Calculated properties

trigonal HfMo₃N₄ (P3̄m1, No. 164), (0001)-plane biaxial strain: -4.5%
functional: DFT-PBE
theoretical energy band gap: 0.00 eV

orthorhombic MgZn₃O₄ (Amm2, No. 38), uniaxial strain ∥ [010]: -2%
functional: HSE06@PBE
theoretical energy band gap: 2.97 eV
expt.: MgZn3O4 (alloy, P63mc): band gap = 3.83 eV (film, optical absorption)